DFT results

Formula; Space group; Case; Theory; Result; observed
Na2LiMgB6C6; R3; -; isotropic Eliashberg theory in r²SCAN; superconducting transition temperature from isotropic Eliashberg theory 35.3 K; -
Nb6SnTe; Pm-3; spin-orbit: if heavy; Eliashberg theory (on r²SCAN's linear response, with PBEsol's spin-orbit correction); "superconducting transition temperature from isotropic Eliashberg theory 0.0 K; superconducting transition temperature from anisotropic Eliashberg theory in r2SCAN, including any correction for spin-orbit coupling 0.0 K; λ_ep 0.34; logarithmic average phonon frequency ω_log in r2SCAN, including any spin-orbit correction 19.4 meV; γ (r2SCAN, with SOC correction if any) 7.59 mJ/(mol K²); product λ⟨ω²⟩ of EPC constant and mean square phonon frequency in r2SCAN, with any SOC correction 154 meV²"; -
LiIn3Se4; Pm-3m; -; isotropic Eliashberg theory in r²SCAN; superconducting transition temperature from isotropic Eliashberg theory 1.3 K; -
TaNb3C4; Pm-3m; -; isotropic Eliashberg theory in r²SCAN; superconducting transition temperature from isotropic Eliashberg theory 15.1 K; -
Y6Al2CH; Fm-3m; spin-orbit: if heavy; isotropic Eliashberg theory in r²SCAN; superconducting transition temperature from isotropic Eliashberg theory 0.0 K; -
Sr2Rh5B4; Fmmm; spin-orbit: if heavy; isotropic Eliashberg theory in r²SCAN; superconducting transition temperature from isotropic Eliashberg theory 6.1 K; -
LaHfN2; R-3m; spin-orbit: if heavy; Eliashberg theory (on r²SCAN's linear response, with PBEsol's spin-orbit correction); "superconducting transition temperature from isotropic Eliashberg theory 2.8 K; superconducting transition temperature from anisotropic Eliashberg theory in r2SCAN, including any correction for spin-orbit coupling 3.0 K; λ_ep 0.55; logarithmic average phonon frequency ω_log in r2SCAN, including any spin-orbit correction 24.6 meV; γ (r2SCAN, with SOC correction if any) 3.91 mJ/(mol K²); intrinsic London penetration depth from r²SCAN, with any correction for spin-orbit coupling 46 nm"; -
Na2Pt3Pb5; Cmc21; -; isotropic Eliashberg theory in r²SCAN; superconducting transition temperature from isotropic Eliashberg theory 1.9 K; -
ZrNb5C5; C2/m; -; isotropic Eliashberg theory in r²SCAN; superconducting transition temperature from isotropic Eliashberg theory 1.6 K; -
RhSn3; Cmce; spin-orbit: if heavy; Eliashberg theory (on r²SCAN's linear response, with PBEsol's spin-orbit correction); "superconducting transition temperature from isotropic Eliashberg theory 0.2 K; superconducting transition temperature from anisotropic Eliashberg theory in r2SCAN, including any correction for spin-orbit coupling 0.3 K; λ_ep 0.40; logarithmic average phonon frequency ω_log in r2SCAN, including any spin-orbit correction 10.7 meV; γ (r2SCAN, with SOC correction if any) 3.82 mJ/(mol K²); intrinsic London penetration depth from r²SCAN, with any correction for spin-orbit coupling 67 nm"; -
MgZn2-type ZrTc2; -; spin-orbit: if heavy; isotropic Eliashberg theory in r²SCAN; superconducting transition temperature from isotropic Eliashberg theory 13.0 K; superconducting temperature = 7.6 K (C14)
MgAgB; P-3m1; spin-orbit: if heavy; isotropic Eliashberg theory in r²SCAN; superconducting transition temperature from isotropic Eliashberg theory 0.3 K; -
YCBr; C2/m; -; isotropic Eliashberg theory in r²SCAN; superconducting transition temperature from isotropic Eliashberg theory 6.1 K; superconducting temperature = 5.04 K
CoGe2; Fm-3m; spin-orbit: if heavy; isotropic Eliashberg theory in r²SCAN; superconducting transition temperature from isotropic Eliashberg theory 1.9 K; -
LuHfN2; I41/amd; spin-orbit: if heavy; Eliashberg theory (on r²SCAN's linear response, with PBEsol's spin-orbit correction); "superconducting transition temperature from isotropic Eliashberg theory 3.2 K; superconducting transition temperature from anisotropic Eliashberg theory in r2SCAN, including any correction for spin-orbit coupling 3.4 K; λ_ep 0.55; logarithmic average phonon frequency ω_log in r2SCAN, including any spin-orbit correction 29.2 meV; γ (r2SCAN, with SOC correction if any) 3.18 mJ/(mol K²); intrinsic London penetration depth from r²SCAN, with any correction for spin-orbit coupling 37 nm"; -
Sc4Tc3Ni; Im-3m; -; isotropic Eliashberg theory in PBEsol; superconducting transition temperature from isotropic Eliashberg theory 9.6 K; -
ZrNb2C3; Immm; -; isotropic Eliashberg theory in PBEsol; superconducting transition temperature from isotropic Eliashberg theory 6.0 K; -
CaGe; Cmcm; spin-orbit: if heavy; isotropic Eliashberg theory in r²SCAN; superconducting transition temperature from isotropic Eliashberg theory 0.0 K; -
Zr5N4; I4/m; spin-orbit: if heavy; isotropic Eliashberg theory in r²SCAN; superconducting transition temperature from isotropic Eliashberg theory 11.2 K; -
SrPbSn2; R-3m; -; isotropic Eliashberg theory in r²SCAN; superconducting transition temperature from isotropic Eliashberg theory 3.3 K; -
BiSnSe3; P21/m; -; isotropic Eliashberg theory in PBEsol; superconducting transition temperature from isotropic Eliashberg theory 2.6 K; -
rocksalt YS; Fm-3m; spin-orbit: if heavy; isotropic Eliashberg theory in r²SCAN; superconducting transition temperature from isotropic Eliashberg theory 4.4 K; superconducting temperature = 1.9 K (NaCl type, 10% vacancies)
Ga3S4; Fd-3m; spin-orbit: if heavy; isotropic Eliashberg theory in r²SCAN; superconducting transition temperature from isotropic Eliashberg theory 1.6 K; -
Zr3Nb2Zn; P4mm; spin-orbit: if heavy; isotropic Eliashberg theory in r²SCAN; superconducting transition temperature from isotropic Eliashberg theory 6.9 K; -